Computed values

Formula, Symmetry, System, Method, Remark, Result, lab value
Rh8RuOs, P2/m, -3% equibiaxial strain in (100), vdW-DF-cx, "doubtful: the average over energy may be far from the value at the Fermi level itself, and can even change the other way", average DOS within approximately ±0.2 eV of the Fermi level 1.113 states/eV per atom, -
CoRhCaP2, I-4m2, -0.75% equibiaxial strain in (100), BLYP, -, average DOS within approximately ±0.2 eV of the Fermi level 0.636 states/eV per atom; electron spin polarization in an energy window around EF 9.92 %; largest local magnetic moment (spin contribution) 0.402 Bohr magnetons, -
MoZr2Ge2, P4/mbm, +3% equibiaxial strain in (100), DFT (r2SCAN), "doubtful: the k-mesh, or the interpolation on it, may be too coarse", average DOS within approximately ±0.2 eV of the Fermi level 0.309 states/eV per atom, -
Ti2VSSe5, P3m1, -, r2SCAN+D3(BJ), -, average DOS within approximately ±0.2 eV of the Fermi level 0.343 states/eV per atom; electron spin polarization in an energy window around EF 52.78 %; largest local magnetic moment (spin contribution) 1.368 Bohr magnetons, -
Cu4Ti3, I4/mmm, uniaxial [110] strain of -0.75%, SOGGA, -, average DOS within approximately ±0.2 eV of the Fermi level 0.538 states/eV per atom; electron spin polarization in an energy window around EF 2.87 %; largest local magnetic moment (spin contribution) 0.250 Bohr magnetons, "unstrained Cu4Ti3 (I4/mmm): ordered moment 0.17 μB (single crystal, for Ti, 5 K, single-crystal neutron diffraction)"
SnNb2, P6_3/mmc, -, AM05, -, average DOS within approximately ±0.2 eV of the Fermi level 0.973 states/eV per atom, -
Ga5Cu3Ru, I-4m2, at a pressure of 10 GPa, WC, doubtful, average DOS within approximately ±0.2 eV of the Fermi level 0.406 states/eV per atom, -
anti-rutile dititanium nitride, -, +1.2% equibiaxial strain in (100), r2SCAN+D3(BJ), -, average DOS within approximately ±0.2 eV of the Fermi level 0.454 states/eV per atom; total energy per atom referenced to zero strain 3.778 meV per atom; average in-plane stress (tensile positive) 4.213 GPa, -
PbCu2BeS4, I-42m, -, DFT (r2SCAN), -, average DOS within approximately ±0.2 eV of the Fermi level 0.334 states/eV per atom, -
Au4Pd2Ti, C2/m, -, DFT (r2SCAN), -, average DOS within approximately ±0.2 eV of the Fermi level 0.479 states/eV per atom, -
Y3Fe2B2N3, I4/mmm, spins alternating (101) planes, optB86b-vdW, -, average DOS within approximately ±0.2 eV of the Fermi level 0.526 states/eV per atom; largest local magnetic moment (spin contribution) 0.142 Bohr magnetons, -
PdCo2Fe, P3m1, -, DFT (r2SCAN), -, average DOS within approximately ±0.2 eV of the Fermi level 0.811 states/eV per atom; mean Fermi velocity ⟨vF⟩ 3.382 10⁵ m/s; electron spin polarization in an energy window around EF -66.97 %; largest local magnetic moment (spin contribution) 3.070 Bohr magnetons; orbital moment m_orb of the most strongly magnetic element 0.064 Bohr magnetons, -
Sn6AgNi2, C2/m, +0.75% equibiaxial strain in (001), vdW-DF-cx, -, average DOS within approximately ±0.2 eV of the Fermi level 0.464 states/eV per atom, -
Rh2PbAs, Pmc21, -, DFT (PBEsol), -, average DOS within approximately ±0.2 eV of the Fermi level 0.312 states/eV per atom, -
L12 AgPt3, Pm-3m, uniaxial [110] strain of -0.5%, DFT (r2SCAN), doubtful, average DOS within approximately ±0.2 eV of the Fermi level 0.888 states/eV per atom, -
ZnCuPdSr, R3m, -, DFT (r2SCAN), -, average DOS within approximately ±0.2 eV of the Fermi level 0.381 states/eV per atom; mean Fermi velocity ⟨vF⟩ 6.906 10⁵ m/s, -